Simulation summary

[PBE] vacancy-ordered double perovskite Cs2TeCl6, -0.8% uniaxial strain along [110]: volumetric mass density = 3.238 g/cc, avg. NN distance rNN = 2.835 Å, shortest Te nearest-neighbour distance = 2.565 Å, first-shell Te bond distance (max.) = 2.567 Å, mean transverse strain ε_trans = 0.211 %; vs expt.: unstrained Cs2TeCl6 (Fm-3m): density 3.5 g/cm³
[PBE] HfTiGe2 in Cmmm, on the lattice of HfTiSi2: avg. NN distance rNN = 2.645 Å, average of the 12 shortest interatomic distances from the Ge site = 2.858 Å
[HSE06] α-quartz SiO2 in P3121, -1.5% biaxial strain in the (0001) plane, other dimensions held: calculated smallest valence-to-conduction band gap at the same k-point = 7.800 eV; vs expt.: unstrained SiO2 (P42/mnm): optical gap 8.75 eV (single crystal, 290 K, optical absorption threshold)
[r2SCAN] MgTe in Fm-3m: bulk elastic modulus = 51 GPa
[LDA] CdCuO2 in R3m, +0.5% uniaxial strain along [0001]: magnetic moment = 0.00 Bohr magnetons per atom
[PBE] In2PAs in Pmn21, +0.5% uniaxial strain along [100]: volume = 27.9 Å³ per atom
[MEAM (force field)] PtNi3 in P2/m, at 4 GPa (remark: doubtful: it relaxed to a cell whose proportions differ from the given one's by over 8%): volume = 12.1 Å³ per atom
[PBE] CoNi2Si6 in I4/mmm: formation energy = -0.41 eV atom⁻¹
[PBE] Pd3Ga2Sn2 in Cm: calculated band gap Eg = 0.00 eV
[vdW-DF-C09] 4H-SiC, started as P63mc: volume = 10.6 Å³ per atom; vs expt.: SiC (R3m): volume 10.33 Å³/atom (diffraction)
[PBEsol] InGaPBi in Pmm2: calculated band gap Eg = 0.00 eV
[PBE+D3(BJ)] BiGaPAs in Pmm2: formation energy = 0.12 eV atom⁻¹
[MACE-MPA-0 (machine-learned potential)] Mg2CdZn3Se6 in P3m1: lowest Γ-point phonon frequency excluding acoustic modes (imaginary reported as negative) = 26.13 cm-1
[PBEsol] YSc2In2N5 in R-3m, +2% uniaxial strain along [1-100], other dimensions held: harmonic average of the effective mass of holes over crystal directions = 0.418 m₀, elastic strain energy = 5.258 meV atom⁻¹, σ_uniaxial (tensile > 0) = 6.913 GPa
[HSE06] Sb6S2Se3Te4 in Cm (remark: doubtful: the gap is so narrow that the bands may be crossed or inverted): calculated band gap Eg = 0.03 eV
[r²SCAN+SOC] GaP in I4mm, at 1.5 GPa: calculated band gap Eg = 0.00 eV; vs expt.: GaP (phase not stated): band gap 2.26 eV (indirect, p-type)